Within HSE06, α-UO3 [#164] (non-spin-polarized) is found to have a volume of 12.5 Å^3/atom. In the lab, UO3 (Pm-3m) shows a volume of 18.06 Å³/atom (diffraction).
UEr4C4 [#87] was studied in r2SCAN, where its E_f equals -0.48 eV atom⁻¹.
TiKPSe5 [#12] was studied in HSE06, where its theoretical minimum direct band gap equals 1.86 eV.
Within r2SCAN, Ru2EuAs2 [#139] is found to have a volume of 18.8 Å^3/atom.
Within r2SCAN, AlRhCa [#62] is found to have a net magnetic moment μ of 0.00 μB/atom.
GeAs2Se4 [R-3m] was studied in HSE06+D3, where its theoretical band gap equals 0.71 eV.
Within HSE06, SrSi4O9 [P321] is found to have a theoretical minimum direct band gap of 6.63 eV, a theoretical band gap with SOC of 6.63 eV, a ρ_calc of 3.62 g/cm³ and an energy relative to the most stable decomposition products of 70 meV atom⁻¹.
Tm3Ni2Hg2 [Cmmm] was studied in r2SCAN+rVV10, where its shear modulus μ equals 40 GPa and its E equals 104 GPa.